Task: estimate the MS-PBEl result for NbVB₂ (niobium vanadium boride) (space group P2₁/m, No. 11) (P21/m order with 60% unlike pairs).
Answer: theoretical Eg 0.00 eV

Q: What does HSE06@PBE give for K₆ZnCdH₁₀ (potassium zinc cadmium hydride) (space group I-42m, No. 121) (+2% biaxial strain in the (001) plane, other dimensions held)?
A: The theoretical Eg is 4.67 eV.

Q: What does HSE06 give for InO₃Si (space group P-31m, No. 162) (-3% uniaxial strain along [1-100])?
A: The theoretical Eg is 3.44 eV.

Task: estimate the HSE06 result for Ag₂CaPbSSe₃ (space group P1, No. 1) (at 0.5 GPa).
Answer: theoretical Eg 0.00 eV

Task: estimate the PBEsol+DMFT result for CN₃Ti₂V₂ (space group Cmmm, No. 65).
Answer: theoretical Eg 0.00 eV

Q: What does HSE06 give for C₂NOZr₄ (space group P2/m, No. 10)?
A: The theoretical Eg is 0.00 eV.

Q: What does mBEEF give for C₂₆H₁₇F₂NO₄ (space group P-1, No. 2) (at 2 GPa)?
A: The theoretical Eg is 2.94 eV.

Task: estimate the r²SCAN+SOC result for RbZrBr₃ (rubidium zirconium bromide) (space group P6₃/mmc, No. 194) (on the lattice of RbTiBr3).
Answer: theoretical Eg 0.00 eV

Task: estimate the PBEsol+DMFT result for Hf3Pd2Al3 (space group P-62m) (-3% uniaxial strain along [1-100]).
Answer: theoretical Eg 0.00 eV

Q: What does HSE06 give for ordered InP₀.₂₅Sb₀.₇₅ (space group R3m, No. 160)?
A: The theoretical Eg is 0.00 eV.

Q: What does HSE06 give for Al₂As₅B₄Sb (space group Cm, No. 8)?
A: The theoretical Eg is 0.00 eV.

Task: estimate the HSE06+D3 result for C₄H₈N₂O₄ (space group C2/m, No. 12) (+1.2% shear strain between [100] and [010]).
Answer: theoretical Eg 4.43 eV

Q: What does r²SCANh give for GeO₇SnY₂ (space group Cm, No. 8)?
A: The theoretical Eg is 5.03 eV.

Q: What does HSE06 give for the Ru-Ag-Cu compound RuAgCu₂ (space group P2/m, No. 10) (+3.6% biaxial strain in the (001) plane)?
A: The theoretical Eg is 0.00 eV.

Task: estimate the LDA result for scheelite-type NaO4I (space group I41/a) (-0.5% biaxial strain in the (001) plane).
Answer: theoretical Eg 1.20 eV

Task: estimate the PBEsol result for Ag3Ru4 (space group R-3m) (-2% biaxial strain in the (0001) plane).
Answer: theoretical Eg 0.00 eV

Task: estimate the LAK result for Ti2CrN3 (space group I4/mmm) (-2.25% biaxial strain in the (001) plane, other dimensions held).
Answer: theoretical Eg 0.00 eV

Task: estimate the AM05 result for GeSSnTe (space group P2/m, No. 10).
Answer: theoretical Eg 0.00 eV

Q: What does r2SCAN give for CdO₂Pb₄S₁₂Sr₄Zn (space group P-4, No. 81)?
A: The theoretical Eg is 1.21 eV.

As measured, ZnMoO4 (P2/c) has a band gap of 3.17 eV (powder, diffuse reflectance).
Q: What does PBEsol give for zinc molybdate (ZnMoO₄) (space group Cmcm, No. 63)?
A: The theoretical Eg is 3.60 eV.

Task: estimate the LDA result for Bi6TeO12 (space group R-3).
Answer: theoretical Eg 2.29 eV

Task: estimate the optPBE-vdW result for Mg₂InO₄ (magnesium indium oxide) (space group I4/mmm, No. 139).
Answer: theoretical Eg 0.00 eV

Task: estimate the SG4 result for V8CrRe (space group C2/m).
Answer: theoretical Eg 0.00 eV

Task: estimate the HSE06 result for MgHg2S2Se (space group I4mm).
Answer: theoretical Eg 0.00 eV